Computed values

CoAuIn2Al2 in R-3m, rhombohedral | GGA-PBEsol | DOS near EF (about ±0.2 eV) 0.517 states/eV per atom
CaZnGeSb2 in P-6m2, hexagonal, in the CaZnGeAs2 lattice | rev-vdW-DF2 | DOS near EF (about ±0.2 eV) 0.339 states/eV per atom
Nb2CSi in R-3m, rhombohedral | GGA-PBEsol | DOS near EF (about ±0.2 eV) 0.673 states/eV per atom | mean Fermi speed 4.916 10⁵ m/s
CuSbF4 in Cmmm, at 8 GPa | PW91 (remark: doubtful) | DOS near EF (about ±0.2 eV) 0.391 states/eV per atom
Nb4TaC2N3 in P-6m2 | GGA-PBEsol | DOS near EF (about ±0.2 eV) 0.429 states/eV per atom
Mo in Im-3m, cubic, P = 6 GPa | LAK | DOS near EF (about ±0.2 eV) 0.531 states/eV per atom | mean Fermi speed 8.281 10⁵ m/s | direction-averaged ωp 8.315 eV | directionally averaged resistivity–mean free path product 6.668 10⁻¹⁶ Ω m²; vs measured: Mo (Im-3m): product of resistivity and mean free path = 7.7 10⁻¹⁶ Ω m² (film, 295 K, by Fuchs' model, Fuchs-Sondheimer fit of resistivity against thickness); Mo (Im-3m) at ambient pressure: plasma energy = 7.46 eV (by Drude fit to optical constants)
rock-salt ScC in Fm-3m, cubic | PW91 | DOS near EF (about ±0.2 eV) 0.688 states/eV per atom | mean Fermi speed 5.766 10⁵ m/s
NbMoS3 in P2_1/m, monoclinic, +1.5% shear deformation between [001] and [010] | GGA-PBE | DOS near EF (about ±0.2 eV) 0.361 states/eV per atom | E(ε) − E(0) 0.698 meV/atom | τ 0.871 GPa
MgZn3Se4 in Pm-3m, cubic | GGA-PBEsol (remark: doubtful) | DOS near EF (about ±0.2 eV) 0.237 states/eV per atom
PdHgPb4 in I422, tetragonal, +1% uniaxial deformation along [001] | rSCAN | DOS near EF (about ±0.2 eV) 0.395 states/eV per atom
CaSi2 in I4_1/amd, tetragonal | GGA-PBE | DOS near EF (about ±0.2 eV) 0.273 states/eV per atom
WVS4 in P-6m2, -2% biaxial strain in the (0001) plane | GGA-PBE | DOS near EF (about ±0.2 eV) 0.310 states/eV per atom | spin polarization P close to the Fermi level -25.38 % | maximum spin magnetic moment on a single atom 0.794 Bohr magnetons
Ni2Pt2GeSi3 in Pm, monoclinic, [010] axis strained by +1.6%, remaining dimensions unchanged | r²SCAN (remark: doubtful: the k-mesh, or the interpolation on it, may be too coarse) | DOS near EF (about ±0.2 eV) 0.278 states/eV per atom
SnMoTe4, freestanding sheet | r²SCAN | DOS near EF (about ±0.2 eV) 0.483 states/eV per atom
Li2IrWO6 in R-3, rhombohedral | GGA-PBE | DOS near EF (about ±0.2 eV) 0.469 states/eV per atom | spin polarization P close to the Fermi level -68.88 % | maximum spin magnetic moment on a single atom 0.575 Bohr magnetons
Pt2GeNi in Pmn2_1, orthorhombic, in the Pt2GeSi lattice | r2SCAN+rVV10 | DOS near EF (about ±0.2 eV) 0.796 states/eV per atom